{"compound": "Re2CoGa", "space_group": "Fm-3m", "method": "DFT (PBEsol)", "remark": "without LO-TO splitting", "top zone-centre optical mode [cm-1]": 245}
{"compound": "RuB2", "space_group": "Pmmn", "system": "+2% uniaxial strain along [001]", "method": "MACE-MPA-0 (machine-learned potential)", "remark": "without LO-TO splitting", "top zone-centre optical mode [cm-1]": 709}
{"compound": "Ge3Si", "space_group": "P-3m1", "system": "(11-20) in-plane biaxial strain of +2%", "method": "Tersoff (force field)", "remark": "without LO-TO splitting", "top zone-centre optical mode [cm-1]": 418}
{"compound": "TaNbSb2", "space_group": "Imm2", "method": "DFT (PBE)", "remark": "without LO-TO splitting", "top zone-centre optical mode [cm-1]": 228}
{"compound": "Hf2TiN2", "space_group": "R3m", "method": "SevenNet-0 (machine-learned potential)", "remark": "without LO-TO splitting", "top zone-centre optical mode [cm-1]": 515}
{"compound": "Si2CGe", "space_group": "Pmm2", "method": "PET-OMAD-S (machine-learned potential)", "remark": "without LO-TO splitting", "top zone-centre optical mode [cm-1]": 634}
{"compound": "SnC7", "space_group": "P-43m", "method": "GFN1-xTB (tight binding)", "remark": "without LO-TO splitting", "top zone-centre optical mode [cm-1]": 1262}
{"compound": "HfPtS4", "space_group": "P2/m", "method": "SevenNet-l3i5+D3(BJ) (machine-learned potential)", "remark": "without LO-TO splitting", "top zone-centre optical mode [cm-1]": 334}
{"compound": "NaLiC2", "space_group": "Imm2", "method": "PW91", "remark": "without LO-TO splitting", "top zone-centre optical mode [cm-1]": 1877}
{"compound": "Ga6Al2PAs7", "space_group": "P3m1", "method": "GFN1-xTB (tight binding)", "remark": "without LO-TO splitting", "top zone-centre optical mode [cm-1]": 398}
{"compound": "WRu", "space_group": "P4/mmm", "method": "DFT (PBE)", "remark": "without LO-TO splitting", "top zone-centre optical mode [cm-1]": 205}
{"compound": "Sc2GaN3", "space_group": "I4/mmm", "system": "under uniaxial strain of -1.2% in the [001] direction", "method": "DFT (PBEsol)", "remark": "without LO-TO splitting", "top zone-centre optical mode [cm-1]": 673}
{"compound": "GeSi3O8", "space_group": "Cmmm", "method": "PET-MAD-S 1.6 (machine-learned potential)", "remark": "without LO-TO splitting", "top zone-centre optical mode [cm-1]": 913}
{"compound": "InCl3", "system": "two-dimensional (2D) nanosheet", "method": "BLYP", "remark": "without LO-TO splitting", "top zone-centre optical mode [cm-1]": 271}
{"compound": "galena (PbS)", "space_group": "Fm-3m", "system": "under uniaxial strain of +0.75% in the [001] direction", "method": "PET-OMat-S (machine-learned potential)", "remark": "without LO-TO splitting", "top zone-centre optical mode [cm-1]": 43, "experiment": "unstrained PbS (Fm-3m): highest zone-centre phonon = 65.04 cm⁻¹ (300 K, zone-centre TO phonon)"}
{"compound": "TiRuO4", "space_group": "P-42_1m", "method": "SevenNet-0 (machine-learned potential)", "remark": "without LO-TO splitting", "top zone-centre optical mode [cm-1]": 704}
{"compound": "theta-Al2O3", "space_group": "C2/m", "system": "+1% biaxial strain in the (001) plane", "method": "rigid-ion Morse (force field)", "remark": "without LO-TO splitting", "top zone-centre optical mode [cm-1]": 924, "experiment": "unstrained Al2O3 (corundum, R-3c): highest zone-centre phonon = 751 cm⁻¹ (ceramic, Raman backscattering)"}
{"compound": "FeMn2CSi", "space_group": "P4/mmm", "method": "PET-OMat-S (machine-learned potential)", "remark": "without LO-TO splitting", "top zone-centre optical mode [cm-1]": 711}
{"compound": "antifluorite Rb2O", "space_group": "Fm-3m", "method": "SevenNet-0 (machine-learned potential)", "remark": "without LO-TO splitting", "top zone-centre optical mode [cm-1]": 130}
{"compound": "ZnCdGaAl3O8", "space_group": "R3m", "system": "(0001)-plane biaxial strain: +1.5%, cell clamped out of plane", "method": "DFT (PBEsol)", "remark": "without LO-TO splitting", "top zone-centre optical mode [cm-1]": 760}
{"compound": "hcp Cu", "system": "(0001) in-plane biaxial strain of +1%", "method": "GFN1-xTB (tight binding)", "remark": "without LO-TO splitting", "top zone-centre optical mode [cm-1]": 150}
{"compound": "AlScFe2O6", "space_group": "R3", "method": "PET-OMat-S (machine-learned potential)", "remark": "without LO-TO splitting", "top zone-centre optical mode [cm-1]": 648}
{"compound": "Si2GeSn", "space_group": "P-4m2", "system": "(110) in-plane biaxial strain of -1%", "method": "DFT (PBEsol)", "remark": "without LO-TO splitting", "top zone-centre optical mode [cm-1]": 380}
{"compound": "NaLiTe", "space_group": "P4/nmm", "method": "DFT (PBE)", "remark": "without LO-TO splitting", "top zone-centre optical mode [cm-1]": 352}